When orthorhombic NiCoIrV [Pmmm] is calculated with MACE-MPA-0 (machine-learned potential) (remark: without LO-TO splitting), the highest Γ-point phonon frequency is 251 1/cm. We ran SevenNet-l3i5 (machine-learned potential) on hexagonal Ir7V [P-6m2] (remark: without LO-TO splitting) and found that its highest Γ-point phonon frequency is 212 1/cm. When NaLiV2S4 [P-3m1] is calculated with PET-OMAD-S (machine-learned potential) (remark: without LO-TO splitting), the highest Γ-point phonon frequency is 451 1/cm. When tetragonal Ni5Co [P4/mmm] is calculated with DFT (PBEsol) (remark: without LO-TO splitting), the highest Γ-point phonon frequency is 299 1/cm. When monoclinic W6TaTi2 [C2/m] is calculated with PET-OMat-S (machine-learned potential) (remark: without LO-TO splitting), the highest Γ-point phonon frequency is 270 1/cm. When orthorhombic HgCu2SiS2Te2 [Fmm2] is calculated with PET-OMAD-S (machine-learned potential) (remark: without LO-TO splitting), the highest Γ-point phonon frequency is 440 1/cm. When rhombohedral Ga13C2 [R-3m] is calculated with PET-OMat-S (machine-learned potential) (remark: without LO-TO splitting), the highest Γ-point phonon frequency is 679 1/cm. We ran DFT (PBEsol) on tetragonal Zn2WTi5 [I4/mmm] (remark: without LO-TO splitting) and found that its highest Γ-point phonon frequency is 262 1/cm. When tetragonal Zr2Pt2O [P4/mmm] is calculated with SevenNet-0 (machine-learned potential) (remark: without LO-TO splitting), the highest Γ-point phonon frequency is 503 1/cm. We ran DFT-LDA on monoclinic InHgCuTe3 [Cm] (remark: without LO-TO splitting) and found that its highest Γ-point phonon frequency is 194 1/cm. We ran MACE-MPA-0 (machine-learned potential) on monoclinic SnZnCu2STe3 [Cm] (remark: without LO-TO splitting) and found that its highest Γ-point phonon frequency is 265 1/cm. We ran DFT (PBEsol) on cubic TlIrNbLi [F-43m] (remark: without LO-TO splitting) and found that its highest Γ-point phonon frequency is 394 1/cm. We ran DFT (PBEsol) on monoclinic ScCsH2P2O8 [P2_1/c] (+4.5% [100] uniaxial strain, lateral dimensions fixed) (remark: without LO-TO splitting) and found that its highest Γ-point phonon frequency is 3447 1/cm. When cubic Zn7Pt [Fm-3m] is calculated with DFT (PBEsol) (remark: without LO-TO splitting), the highest Γ-point phonon frequency is 216 1/cm. We ran GFN1-xTB (tight binding) on hexagonal InN (remark: without LO-TO splitting) and found that its highest Γ-point phonon frequency is 432 1/cm. In experiments on InN (F-43m), the highest zone-centre phonon is 457 cm⁻¹ (film, Raman scattering). When tetragonal NbMoHf [P4/nmm] is calculated with PET-OMAD-S (machine-learned potential) (remark: without LO-TO splitting), the highest Γ-point phonon frequency is 231 1/cm. We ran PET-OMat-S (machine-learned potential) on monoclinic AgCo4Ni3 [Cm] (remark: without LO-TO splitting) and found that its highest Γ-point phonon frequency is 293 1/cm. When FeCo4Pd [P6/mmm] is calculated with DFT (PBEsol) (remark: without LO-TO splitting), the highest Γ-point phonon frequency is 298 1/cm. We ran MACE-MPA-0 (machine-learned potential) on rhombohedral Y3P2 [R-3m] (remark: without LO-TO splitting) and found that its highest Γ-point phonon frequency is 290 1/cm. We ran SevenNet-0 (machine-learned potential) on orthorhombic AlFe5Ti6 [Immm] (remark: without LO-TO splitting) and found that its highest Γ-point phonon frequency is 316 1/cm. When orthorhombic Ni3Fe5 [Cmmm] is calculated with MACE-MPA-0 (machine-learned potential) (remark: without LO-TO splitting), the highest Γ-point phonon frequency is 236 1/cm. When tetragonal CuPd7 [I4/mmm] is calculated with SevenNet-l3i5 (machine-learned potential) (remark: without LO-TO splitting), the highest Γ-point phonon frequency is 193 1/cm. When trigonal Sn3Au3Cu4Ag2 [P3m1] is calculated with PET-OMat-S (machine-learned potential) (remark: without LO-TO splitting), the highest Γ-point phonon frequency is 157 1/cm. When wurtzstannite MnCu2GeSe4 is calculated with MACE-MPA-0 (machine-learned potential) (remark: without LO-TO splitting), the highest Γ-point phonon frequency is 235 1/cm. We ran DFT (PBEsol) on tetragonal ordered Sn0.5Si6.5Pb [P-42m] (remark: without LO-TO splitting) and found that its highest Γ-point phonon frequency is 467 1/cm. When monoclinic Al8Pt3Pd3 [P2/m] is calculated with PET-OMat-S (machine-learned potential) (remark: without LO-TO splitting), the highest Γ-point phonon frequency is 351 1/cm. When Ag2ScGaS4 [I-42m] is calculated with DFT (PBEsol) (remark: without LO-TO splitting), the highest Γ-point phonon frequency is 343 1/cm. We ran DFT (PBEsol) on Ag7Mg [Fmmm] (remark: without LO-TO splitting) and found that its highest Γ-point phonon frequency is 231 1/cm. We ran PET-OMat-S+D3(BJ) (machine-learned potential) on half-Heusler BiNiY (+2% biaxial strain parallel to (001), zero out-of-plane strain) (remark: without LO-TO splitting) and found that its highest Γ-point phonon frequency is 177 1/cm. We ran DFT (PBEsol) on orthorhombic ordered Hf0.5Zr0.5OSe [Pmm2] (remark: without LO-TO splitting) and found that its highest Γ-point phonon frequency is 474 1/cm. When InGa6As3Sb4 [R3m] is calculated with PET-OMat-S (machine-learned potential) (remark: without LO-TO splitting), the highest Γ-point phonon frequency is 242 1/cm. When trigonal ordered Ga0.5Al0.5Sb0.25As0.75 [P3m1] is calculated with MACE-MPA-0 (machine-learned potential) (remark: without LO-TO splitting), the highest Γ-point phonon frequency is 342 1/cm.